Computed values

PET-OMAD-S (machine-learned potential) gives CrB-type VB a volume per atom of 8.9 Å³ per atom. Experiment gives it a volume of 9.16 Å³/atom (295 K, diffraction).
DFT (LDA) predicts that AuAgI₂ [I4/mcm] has a DOS within ~0.2 eV of EF of 0.684 states/eV per atom.